First-principles data

* GaRuSr$_{2}$ (space group No. 160), +1.5% biaxial strain parallel to (0001): HSE (remark: without LO-TO splitting) top zone-centre optical mode 224 cm-1
* Al$_{5}$In$_{2}$As$_{5}$P$_{2}$ (space group No. 160): r²SCAN formation energy -0.55 eV/atom
* NbTe$_{2}$Br$_{2}$ (space group No. 2): HSE06+D3(BJ) calculated E$_{gap}$ 1.17 eV
* Sc3Ag2Zn (space group P4/mmm): HSE (remark: without LO-TO splitting) top zone-centre optical mode 200 cm-1
* NaAgTl2S2Se2 (space group C2): HSE formation energy -0.44 eV/atom
* SnY (space group No. 11): HSE calculated E$_{gap}$ 0.00 eV
* PbGe$_{3}$Si$_{2}$N$_{8}$ (space group No. 166): PET-OMat-S (machine-learned potential) minimum optical phonon frequency ω$_{min}$ at the Γ point (imaginary modes negative) 86.03 cm-1, lattice thermal conductivity at room temperature, averaged over x, y and z 10.40 W/m-K, 300 K lattice thermal conductivity (LTC) transverse to the c axis 8.678 W/m-K, κ$_{L}$,c(300 K) 13.84 W/m-K, directionally averaged lattice thermal conductivity at room temperature without isotope scattering 10.64 W/m-K
* MgWPd6 (space group P4/mmm): PET-OMAD-S (machine-learned potential) Hill shear modulus 83.48 GPa, E$_{Hill}$ 216.9 GPa, stiffness matrix element C11 268.4 GPa, stiffness matrix element C12 138.8 GPa, stiffness matrix element C13 140.1 GPa, stiffness matrix element C33 245.4 GPa
* monoclinic CdCu2PbS2Se2 (space group C2, monoclinic), [010]–[100] shear strain: +2.4%: r²SCAN DOS near E$_{F}$ (about ±0.2 eV) 0.221 states/eV per atom, E$_{strain}$ 1.155 meV per atom, shearing stress 0.653 GPa
* Pd$_{2}$Rb$_{4}$Se$_{3}$S (space group No. 8): MACE-MPA-0 (machine-learned potential) Hill shear modulus 11.41 GPa, E$_{Hill}$ 30.02 GPa, highest Gamma-point phonon wavenumber of the calculated cell 273.8 cm-1, mixing enthalpy with respect to Immm Rb$_{2}$PdS$_{2}$ and Immm Rb$_{2}$PdSe$_{2}$ 2.906 meV per atom, Poisson's ratio from the Hill-averaged bulk and shear moduli 0.315, longitudinal wave velocity of the polycrystalline aggregate 3.036 km s⁻¹
* HgCdSr$_{4}$As$_{4}$ (space group No. 8): SG4 calculated E$_{gap}$ 0.26 eV
* Ga$_{3}$Au$_{3}$S$_{3}$Te$_{2}$Se (space group No. 157): LDA calculated E$_{gap}$ 0.00 eV
* Zn$_{3}$Cd$_{4}$S$_{5}$Te$_{2}$ (space group No. 160), under an applied pressure of 3 GPa: GGA-PBEsol calculated E$_{gap}$ 0.00 eV
* AuPtTi$_{2}$ (space group No. 123): MACE-MPA-0 (machine-learned potential) bulk elastic modulus 166 GPa
* Mo$_{4}$Se$_{3}$ (space group No. 166): rVV10 formation energy 0.18 eV/atom
* Al$_{2}$VTi (space group No. 139): GGA-PBEsol bulk elastic modulus 136 GPa
* Ca$_{2}$Ba$_{2}$SiGeO$_{8}$ (space group No. 6): HSE cell volume per atom 15.8 A^3/atom
* CdAg$_{2}$GeS$_{4}$ (space group No. 121), [100] axis strained uniaxially by -1%: GGA-PBEsol calculated E$_{gap}$ 0.41 eV; vs lab value: unstrained CdAg2GeS4 (orthorhombic, Pna2_1, Pna21): band gap 2.32 eV
* SnPtSeS$_{2}$ (space group No. 12), -2.25% biaxial strain parallel to (010): HISS calculated E$_{gap}$ 2.37 eV
* InGa2P2As (space group I-4m2), at 2 GPa: r²SCAN volume strain ε$_{V}$ -2.443 %
* orthorhombic strontium zirconate (space group No. 62): GGA-PBEsol minimum optical phonon frequency ω$_{min}$ at the Γ point (imaginary modes negative) 94.52 cm-1, mean high-frequency relative permittivity 4.667, directionally averaged long-wavelength refractive index 2.160
* In3GaSe2S2 (space group Cm), at 6 GPa: B1WC calculated E$_{gap}$ 1.12 eV
* CdPb$_{4}$STe$_{4}$ (space group No. 166), -0.8% biaxial strain parallel to (0001): r²SCAN (remark: without LO-TO splitting) top zone-centre optical mode 191 cm-1
* HfLuSbO$_{6}$ (space group No. 149): GGA-PBEsol static relative permittivity 16.7
* SnPb3STeSe2 (space group Pmm2): PBEsol0 calculated E$_{gap}$ 1.30 eV
* ZrZnAg2 (space group I-4m2): r²SCAN theoretical density 8.847 g/cm³, avg. NN distance r$_{NN}$ 2.831 angstrom, lattice parameter a 4.624 angstrom, cell parameter along the c axis 6.537 angstrom, average of the 12 shortest interatomic distances from the Zn site 2.977 angstrom
* 4H-SiC (space group P63mc), +3% biaxial strain in the (10-10) plane: AM05 cell volume per atom 11.0 A^3/atom; vs lab value: unstrained SiC (R3m): volume 10.33 Å³/atom (diffraction)
* Al$_{4}$NP$_{3}$ (space group No. 38), under an applied pressure of 4 GPa: r²SCAN lattice parameter a 3.621 angstrom, lattice constant b 7.301 angstrom, cell parameter along the c axis 10.24 angstrom, theoretical density 2.637 g/cm³, avg. NN distance r$_{NN}$ 2.121 angstrom, shortest Al nearest-neighbour distance 1.951 angstrom
* HfGa$_{2}$MgO$_{6}$ (space group No. 146): GGA-PBEsol Hill shear modulus 76.68 GPa, E$_{Hill}$ 201.4 GPa, stiffness matrix element C11 317.6 GPa, stiffness matrix element C12 157.4 GPa, stiffness matrix element C13 107.3 GPa
* Ti$_{2}$ZrHfGe$_{2}$Si$_{6}$ (space group No. 5): PBEsol+DMFT max. long-lived d moment (PM state) 0.103 μ_B, max. instantaneous d moment 1.623 μ_B, ratio of the quasiparticle effective mass to the band mass 1.060
* Mo$_{3}$Ge$_{2}$Sn (space group No. 156): mBEEF DOS near E$_{F}$ (about ±0.4 eV) 0.574 states/eV per atom, spin polarisation near the Fermi level -2.47 %, largest atomic spin magnetic moment 2.721 μ_B
* SnIn$_{2}$AgAu$_{2}$ (space group No. 115), -0.75% biaxial strain parallel to (001): r²SCAN+SOC calculated E$_{gap}$ 0.00 eV